When Ba₂O₆TiW (#225) is calculated with DFT-HSE06, the formation enthalpy is -2.78 eV per atom. When MgPbSn₂Te₄ (#10) is calculated with DFT-HSE06, the calculated lowest direct bandgap is 0.662 eV. When CdMn₃Se₂Te₂ (#160) (under 1.5 GPa) is calculated with DFT (LDA) (remark: not the ground state), the calculated energy gap is 0.00 eV. When PbZn3Se3Te (Imm2) is calculated with PET-OMAD-S (machine-learned potential), the formation enthalpy is -0.44 eV per atom. We ran PBEsol+D3 on α-cristobalite O₂Si and found that its orientationally averaged effective hole mass (harmonic average) is 1.633 m_e. When γ′-Co₃Ti (+2.4% uniaxial strain parallel to [111]) is calculated with DFT-r2SCAN (remark: doubtful), the volume is 11.7 Å3/atom. Measurements on unstrained Co3Ti (Pm-3m) find a volume of 11.38 Å³/atom (diffraction). When Hf6ZnAl5 (Cmmm) is calculated with PET-OMat-S (machine-learned potential), the lowest optical phonon frequency at Γ (imaginary shown as negative) is 63.82 cm⁻¹. We ran WC on Cs6OSe2 (P-3m1) (on the lattice of Rb6OSe2) and found that its calculated lowest direct bandgap is 2.440 eV. We ran DD-r²SCANH on α-CF₄ (under 1 GPa) and found that its calculated energy gap is 17.29 eV. When Pb₂S₂SeZn (#36) (-1% (001) biaxial strain) is calculated with DFT-r2SCAN, the orientationally averaged effective hole mass (harmonic average) is 0.727 m_e, the strain energy is 1.336 meV atom⁻¹ and the average in-plane stress (σxx + σyy)/2 (tensile > 0) is -0.724 GPa. We ran DFT-HSE06 on Cd₂Se₃TeZn₂ (#5) (-1% (001) biaxial strain) and found that its lattice constant a is 13.21 Å, its unit cell dimension b is 5.984 Å, its unit cell dimension c is 6.108 Å, its crystal density is 5.527 g/cc, its average nearest-neighbor distance is 2.536 Å and its minimum distance from Zn to its nearest neighbors is 2.466 Å. We ran DFT-PBEsol on CuZn₇ (#69) (-3% (010) biaxial strain) and found that its calculated energy gap is 0.00 eV.